First-principles data

Calculations on Ir-site Ag in Ni2IrLa (space group R3m) (1 in every 8 substituted) with r2SCAN yield a substitutional energy of 1.30 eV.
Calculations on a thin (110)-oriented layer of Ni4Pd (parent-cubic {100} orientation, thickness of about 9 Å, with replacement of the outermost palladium by gold) with HSE06 (remark: doubtful: the run may have ended in a false, metastable or unconverged electronic or spin state) yield a magnetic moment per atom of 0.75 μB per atom.
With PBEsol, we obtain for Sn-site Ge (next to 1 Pt and 1 Sn) in Sn3PtSr3 (space group P-1) (1 in every 12 substituted) a substitutional energy of 0.18 eV.
Calculations on Rh-site Pd (next to 1 As, 2 Rh and 5 Sn) in Sn3Rh4As (space group Pm) (1 in every 16 substituted) with PBEsol yield a D(E) averaged from about 0.4 eV below to about 0.4 eV above EF of 0.412 states/eV per atom.
Calculations on In-site Al in In2AuLa3Mg3 (space group P31m) (1 in every 12 substituted) with HSE12s yield a D(E) averaged from about 0.4 eV below to about 0.4 eV above EF of 0.722 states/eV per atom.
With DD-r²SCANH, we obtain for ordered K0.5Rb2.5AuBr2 (space group C2/m) a calculated VBM–CBM gap of 5.20 eV.
Calculations on La3Al4Sn2 (space group C2/m) with PBEsol yield a formation energy per atom of -0.59 eV/atom.
With r2SCAN, we obtain for the (110) surface plane of Al3Co2Ru (space group P4/mmm) (d_slab = 4.1 Å) (remark: doubtful: the cells may be in different spin or electronic states, so their differences needn't come from the stated change) an electron work function of 4.65 eV.
With r2SCAN, we obtain for Co5Fe4Zr2Hf (space group P1) a magnetic moment per atom of 1.23 μB per atom.
Calculations on Sc4Si3Ge (space group Cm) with MACE-MPA-0 (machine-learned potential) yield a bulk modulus K of 92 GPa.
Calculations on the (100) surface plane of Co3Ti (space group I4/mmm) (d_slab = 5.3 Å) with WC (remark: doubtful) yield a magnetic moment per atom of 0.71 μB per atom.
With WC, we obtain for V5Co (space group Cmmm) a D(E) averaged from about 0.4 eV below to about 0.4 eV above EF of 1.142 states/eV per atom.
With r2SCAN, we obtain for a neutral Mg-on-Zn antisite defect (site 5 of 5) in ordered Mg0.125Zn0.875S0.125Se0.875 (space group Cm) (relative to the pure elements, supercell of 32 atoms) (remark: doubtful: it includes the strain energy of another functional's geometry) a formation energy of -1.18 eV.
With PET-OMat-S (machine-learned potential), we obtain for cubic Mg2Ge a Hill-averaged shear modulus GH of 37.05 GPa, a VRH-averaged elastic modulus E of 89.47 GPa, a C11 of 103.9 GPa, a C12 of 24.51 GPa, a C44 of 35.39 GPa and an isotropic Poisson ratio (VRH) of 0.207. In experiments on it, the shear modulus is 46.9 GPa (single crystal, isotropic average of measured single-crystal elastic constants), the C11 is 117.9 GPa, the C12 is 23 GPa (sound velocities) and the C44 is 46.5 GPa.
With HSE06, we obtain for the (010) surface plane of NbAgCs2S4 (space group Fddd) (d_slab = 14.1 Å) an EA of 2.47 eV.
With r2SCAN, we obtain for Al2Cu (space group P21/m) a D(E) averaged from about 0.2 eV below to about 0.2 eV above EF of 0.280 states/eV per atom.
Calculations on Mo-site Pb in B2 Mo0.5W0.5 (space group Pm-3m) (12.5% Pb substitution) with r2SCAN yield an a-axis lattice constant of 3.186 Å, a mean dopant-site bond length (CN = 8) of 2.835 Å and a relative change in volume per atom of 2.633 %.
Calculations on Sc3PtZn3Si2 (space group P-62m) with HSE12s yield a D(E) averaged from about 0.2 eV below to about 0.2 eV above EF of 0.288 states/eV per atom.
With PBEsol, we obtain for a neutral Ge vacancy (site 1 of 2) in Si4CGe3 (space group P-4m2) (64-atom cell) a D(E) averaged from about 0.4 eV below to about 0.4 eV above EF of 0.128 states/eV per atom.
Calculations on Al8Au3CuCa (space group C2/m) with PBEsol yield a D(E) averaged from about 0.4 eV below to about 0.4 eV above EF of 0.257 states/eV per atom.
Calculations on the (010) surface plane of Al6CuRu3 (space group Amm2) (d_slab = 4.3 Å) with r2SCAN (remark: doubtful) yield a D(E) averaged from about 0.2 eV below to about 0.2 eV above EF of 0.484 states/eV per atom.
With DD-r²SCANH, we obtain for N substituting for O (next to 1 P) in Y2VPO8 (space group I-4m2) (1 in 24) a calculated max. energy gap near EF of 4.186 eV, a calculated HOMO-LUMO energy gap ΔEHL of 4.186 eV, a net μ_spin per cell of 1 μ_B and a highest spin magnetic moment among all atomic sites of 0.590 μ_B.
Calculations on the (010) surface plane of ZrLa2CaO6 (space group P21/c) (d_slab = 6.0 Å) with LDA (remark: doubtful: it includes the strain energy of another functional's geometry) yield a γ_surf of 1.21 J/m2.
With PET-OMat-S (machine-learned potential), we obtain for the (001) surface plane of LiKO (space group Cmce) (d_slab = 9.6 Å) a γ_surf of 0.71 J/m2.
With HISS, we obtain for the (10-11) surface plane of Ni2Se3 (space group R-3c) (d_slab = 5.0 Å) a calculated VBM–CBM gap of 0.00 eV.
With vdW-DF-C09, we obtain for Ir5V (space group Amm2) a calculated VBM–CBM gap of 0.00 eV.
With PBEsol, we obtain for a neutral Si monovacancy in Co2MnSi (space group P4/mmm) (cell size N_atoms = 32) a D(E) averaged from about 0.4 eV below to about 0.4 eV above EF of 0.501 states/eV per atom, a net μ_spin per cell of 36.02 μ_B and a highest spin magnetic moment among all atomic sites of 2.820 μ_B.
Calculations on Cu-site Ni in Cu2Ba2SSe2 (space group C2/m) (1 in every 8 substituted) with HSE06 yield a calculated max. energy gap near EF of 1.677 eV, a calculated HOMO-LUMO energy gap ΔEHL of 1.677 eV, a net μ_spin per cell of 1 μ_B and a highest spin magnetic moment among all atomic sites of 0.944 μ_B.
Calculations on the (001) surface plane of RhTa (space group P2/m) (d_slab = 18.1 Å) with HSE06 yield a calculated VBM–CBM gap of 0.00 eV. Experiment gives bulk RhTa (phase not stated) a band gap of 0 eV (a metal, no gap).
With r2SCAN, we obtain for Ga2Au3AgTi2 (space group P4mm) a magnetic moment per atom of 0.27 μB per atom.
With SG4, we obtain for the (001) surface plane of NiNbSi (space group Pnma) (d_slab = 14.0 Å) an electron work function of 4.03 eV.
Calculations on a neutral Se monovacancy (site 4 of 4) in Cr5KSe8 (space group C2/m) (cell size N_atoms = 28) with r2SCAN yield an avg. 1NN radial relaxation around the defect (+ outward, − inward) of 0.126 Å and a largest host-atom relaxation distance of 0.210 Å.